Computed values

orthorhombic PdS2 (space group Pbca) was studied in PET-OMATPES (a learned potential that was trained on r²SCAN), at its own relaxed structure and not DFT's, where its formation energy equals -0.3 eV atom⁻¹. In experiments on it, the formation enthalpy is -81 kJ/mol (298 K, thermochemical tables).
Within BEEF-vdW, tetragonal CsO2 (space group I4/mmm) is found to have a formation energy of -0.9 eV atom⁻¹. Experimentally, CsO2 (I4/mmm) has a formation enthalpy of -286.2 kJ/mol (298.15 K, National Bureau of Standards evaluation of measured thermochemical data).
Within r²SCAN, corrected for spin-orbit coupling, Heusler Rh2CuSn is found to have a formation energy of -0.4 eV atom⁻¹.
NaBa2Cu3S5 (space group C2/m) was studied in RPBE, where its formation energy equals -1.0 eV atom⁻¹.
orthorhombic cesium cadmium gold sulfide CsCdAuS2 (space group Cmme, orthorhombic) was studied in DFT (r2SCAN), where its formation energy equals -0.9 eV atom⁻¹.
hexagonal MnPtGa was studied in r²SCAN+rVV10, where its formation energy equals -0.7 eV atom⁻¹.
Within DFT-PBEsol, orthorhombic chromium(III) oxychloride (space group Pmmn, orthorhombic) is found to have a formation energy of -1.6 eV atom⁻¹. Experiment gives it a formation enthalpy of -566.47 kJ/mol (298 K).
Hg3AsS4Br (space group P63mc) was studied in LAK, where its formation energy equals -0.2 eV atom⁻¹.
Within r²SCAN-L, AsI3 (space group R-3) is found to have a formation energy of -0.2 eV atom⁻¹. Experimentally, AsI3 (R-3) has a formation enthalpy of -58.2 kJ/mol (D0_5, trigonal, 298 K).
Within PBE+D3, C15 YFe2 is found to have a formation energy of -0.1 eV atom⁻¹.
Within BEEF-vdW, defect chalcopyrite mercury thiogallate is found to have a formation energy of -0.5 eV atom⁻¹.
Within DFT (r2SCAN), orthorhombic thorium sesquisulfide (space group Pnma, orthorhombic) is found to have a formation energy of -2.2 eV atom⁻¹. Experimentally, Th2S3 (Pnma) has a formation enthalpy of -1083.2 kJ/mol, or -2.2453 eV/atom (orthorhombic, 298 K).
B20 cobalt monosilicide was studied in vdW-DF2, where its formation energy equals -0.2 eV atom⁻¹. In experiments on it, the formation enthalpy is -24 kcal/mol (FeSi type).
Within DFT-PBE, YAB (YAB) (space group R32, rhombohedral) is found to have a formation energy of -2.8 eV atom⁻¹.
CsCl-type CsAu (space group Pm-3m) was studied in LAK, where its formation energy equals -0.7 eV atom⁻¹.
Within rev-vdW-DF2, hexagonal perovskite Ba5Ta4O15 is found to have a formation energy of -3.2 eV atom⁻¹.